crystal, symmetry, case, theory, remark, result, experimental value
TiSi (titanium monosilicide), Cmmm, -, PET-MAD-S 1.6 (machine-learned potential), -, average volume per atom 14.5 Å³ per atom, -
ordered Hg0.5Zn0.5SnO3, R3, -1.2% biaxial strain in the (0001) plane, optB88-vdW, -, average volume per atom 12.8 Å³ per atom, -
TiAl, P-6m2, -1.6% biaxial strain in the (11-20) plane, PET-OMat-S (machine-learned potential), -, "strain energy per atom 5.230 meV atom⁻¹; average in-plane normal stress (+ tensile, − compressive) -2.882 GPa", -
ZnCd2Hg3S3Te3, Cm, +1% biaxial strain in the (001) plane, r2SCAN+rVV10, -, average volume per atom 29.1 Å³ per atom, -
B4P2AsSb, Pmm2, +2% uniaxial strain along [001], LDA, -, lowest optical phonon frequency at Γ (imaginary shown as negative) 138.9 cm⁻¹, -
Ge2ZrHfO6, P4/mmm, -, HSE06@PBE, -, calculated bandgap energy 2.70 eV, -
zinc iron nickel oxide ZnFeNiO4, Imma, -, GGA-PBE, -, average volume per atom 10.1 Å³ per atom, -
HgPSe3, C2/m, -1% biaxial strain in the (001) plane, PBE+D3(BJ), -, "strain energy per atom 1.416 meV atom⁻¹; average in-plane normal stress (+ tensile, − compressive) -0.894 GPa", -
MgSnSeTe, P-6m2, at 0.5 GPa, r²SCAN, -, DOS near EF (about ±0.2 eV) 0.519 states/eV per atom, -
Cu4OS, P-43m, -2% uniaxial strain along [111], GGA-PBE, -, average volume per atom 16.3 Å³ per atom, -
intermetallic Cr2VWMn4, R-3m, +2.25% biaxial strain in the (0001) plane, r²SCAN, -, DOS near EF (about ±0.2 eV) 1.206 states/eV per atom, -
cubic SRO, -, -, MACE-MPA-0 (machine-learned potential), -, average volume per atom 12.6 Å³ per atom, SrRuO3 (Pnma): volume = 12.08 Å³/atom (diffraction)
ordered FeS0.5Se0.5, P21/m, -, r²SCAN, doubtful: it includes the strain energy of another functional's geometry, formation energy per atom -0.28 eV atom⁻¹, -
intermetallic TiTaNi4, F-43m, -, GGA-PBEsol, -, calculated bandgap energy 0.00 eV, -
MgSnO3 (magnesium metastannate), P4mm, -, LDA, without LO-TO splitting, highest optical phonon frequency at Γ 698 cm⁻¹, -
iron arsenide FeAs4, C2/c, -, SevenNet-l3i5 (machine-learned potential), -, average volume per atom 18.7 Å³ per atom, -